Computed values

According to rVV10, CdI2-type anhydrous magnesium chloride has a calculated band gap of 5.11 eV. Experimentally, MgCl2 (R-3m) has a band gap of 9.2 eV.

According to hybrid DFT (HSE06), MgCdTe2 (space group R3m, No. 160) (+0.75% biaxial strain in the (0001) plane) has a calculated band gap of 2.15 eV.

According to SevenNet-0+D3(BJ) (machine-learned potential), Pb2ZrSnO6 (space group Cm, No. 8) (+2.4% biaxial strain in the (001) plane, other dimensions held) has an energy relative to the unstrained cell of 14.57 meV/atom and a mean in-plane stress, positive in tension of 6.238 GPa.

At the r²SCAN+rVV10 level, CoGeH3 (space group Cmcm, No. 63) (at 4 GPa) shows a volume of 8.0 Å³/atom.

According to DFT (r2SCAN), Ta2CN (space group P3m1, No. 156) (-2% biaxial strain in the (0001) plane) has a volume of 13.2 Å³/atom.

At the DFT (PBEsol) level, fcc nickel (spins alternating (001) planes) shows a volume of 10.3 Å³/atom. As measured, Ni (Fm-3m) has a volume of 10.94 Å³/atom (293 K, diffraction).

According to GFN1-xTB (tight binding), a two-dimensional (2D) nanosheet of Pt3TeS2Se3 (-2% biaxial strain in its plane) has an energy relative to the unstrained cell of 6.483 meV/atom and a mean in-plane stress, positive in tension of -1.330 N/m.

According to r²SCAN+SOC, beta-TaRu has a density of states within about 0.2 eV of the Fermi level of 1.451 states/eV per atom.

At the PET-OMat-S (machine-learned potential) level, CuZnH3 (space group Pm-3m, No. 221) (remark: doubtful: the cell is unstable against strain in DFT) shows an elastic constant C11 of 73.77 GPa, an elastic constant C12 of 70.52 GPa and an elastic constant C44 of -36.50 GPa.

At the RPBE level, YCo2Si2 (space group I4/mmm, No. 139) shows a density of states within about 0.2 eV of the Fermi level of 0.548 states/eV per atom.

At the DFT (r2SCAN) level, chalcopyrite magnesium silicon nitride (-3.6% biaxial strain in the (001) plane, other dimensions held) (remark: without LO-TO splitting) shows a highest zone-center phonon of 951 cm-1. In experiments on unstrained MgSiN2 (wurtzite-derived orthorhombic, Pna21), the highest zone-centre phonon is 1026 cm⁻¹ (powder, Raman).

At the r²SCAN+D3(BJ) level, phosphorus(III) iodide (space group P63, No. 173) shows an electron effective mass of 1.31 m_e.

At the HSE06@PBE level, a two-dimensional (2D) nanosheet of BiSbSe3 shows an ionization potential of 5.80 eV.

At the PET-MAD-S 1.6 (machine-learned potential) level, a two-dimensional (2D) nanosheet of Bi3SbTe6 shows a formation energy of -0.23 eV/atom.

According to r²SCAN+rVV10, Sn2S2SeTe (space group P3m1, No. 156) (+2% biaxial strain in the (0001) plane, other dimensions held) has a density of states within about 0.2 eV of the Fermi level of 0.195 states/eV per atom.

According to WC, Hf4C3N (space group Pm-3m) has a density of states within about 0.2 eV of the Fermi level of 0.181 states/eV per atom.

At the DFT (PBE) level, NaLiB2Cl8 (space group Amm2, No. 38) shows a calculated smallest direct gap of 5.835 eV.

According to DFT (LDA), zirconium(IV) selenide (space group P-3m1, No. 164) has a volume of 23.4 Å³/atom.

At the DFT (PBEsol) level, Cd2Zn2S3Se (space group P3m1) (+3.6% uniaxial strain along [1-100]) shows a calculated band gap of 0.56 eV.

At the SevenNet-l3i5 (machine-learned potential) level, ReFePtNi (space group Pmmm, No. 47) (remark: not the ground state; doubtful: it relaxed to a cell whose proportions differ from the given one's by over 8%) shows a shear modulus (Hill average) of 73.47 GPa, a Young's modulus (Hill average) of 199.8 GPa, a Poisson's ratio (Hill average) of 0.359, a longitudinal speed of sound in a polycrystal of 4.606 km/s, a transverse speed of sound in a polycrystal of 2.157 km/s and an elastic Debye temperature of 307.2 K.

According to DFT (PBEsol), CdZnW2O8 (space group P2, No. 3) has a lattice constant a of 4.834 Å, a lattice constant b of 5.837 Å, a lattice constant c of 4.992 Å, a density of 7.939 g/cm³, a mean distance to the nearest neighbour of 1.892 Å and a β of the conventional cell of 91.01 °.

At the DFT (PBEsol) level, orthorhombic lanthanum scandium oxide (+3% uniaxial strain along [100]) shows a lattice constant a of 5.937 Å, a lattice constant b of 7.979 Å, a lattice constant c of 5.584 Å, a density of 5.822 g/cm³, a mean distance to the nearest neighbour of 2.147 Å and a shortest distance from O to its first shell of neighbours of 2.085 Å. As measured, LaScO3 (Pnma) has a = 5.794, b = 8.095, c = 5.678 Å (295 K, on the paper's own axes). As measured, unstrained LaScO3 (perovskite, Pnma) has a density of 5.786 g/cm³ (from unit-cell volume).

At the MACE-MPA-0 (machine-learned potential) level, rhombohedral bismuth iron oxide (space group R3c, No. 161) (+3.6% biaxial strain in the (0001) plane) shows an energy relative to the unstrained cell of 28.86 meV/atom and a mean in-plane stress, positive in tension of 9.333 GPa.

According to DFT (PBEsol), InAl5Sb6 (space group P3m1) has a calculated band gap of 0.83 eV.

At the DFT (PBEsol) level, W2ReO9 (space group P-3m1, No. 164) shows a density of 7.072 g/cm³, a mean distance to the nearest neighbour of 1.886 Å, a lattice constant a of 5.367 Å, a lattice constant c of 6.570 Å and a mean distance from the Re site to its 6 nearest neighbours of 1.880 Å.

At the PET-MAD-S 1.6 (machine-learned potential) level, NbWTi2O8 (space group Imm2, No. 44) (+1% uniaxial strain along [010]) shows a volume of 11.1 Å³/atom.

At the revPBE level, MnFeB8 (space group P2/m, No. 10) (-3% uniaxial strain along [001]) shows a magnetic moment of 0.04 μB/atom.

At the GW (G0W0 from PBE) level, BaPbTi2O6 (space group Pmm2) shows a calculated band gap of 3.71 eV.

According to HSE06@PBE, a two-dimensional (2D) nanosheet of ZrSSe (+3% biaxial strain in its plane) has a calculated smallest direct gap of 2.470 eV.

At the r²SCAN+rVV10 level, scandium sesquioxide (space group C2/m, No. 12) shows a volume of 11.9 Å³/atom. Measurements on Sc2O3 (Ia-3) find a volume of 11.89 Å³/atom (296 K, diffraction).

According to DFT (r2SCAN), Fe7O8 (space group R-3m) (-1.5% uniaxial strain along [0001]) has a density of states within about 0.4 eV of the Fermi level of 0.605 states/eV per atom, a spin polarisation near the Fermi level of -27.89 % and a largest spin moment on one atom of 3.874 μB.

At the revTPSS level, FeNi (space group R-3m, No. 166) shows a magnetic moment of 1.63 μB/atom. Measurements on Fe0.5Ni0.5 (alloy, Fm-3m) find a saturation moment per atom of 1.69 μB (experimental value quoted from Swartzendruber et al.).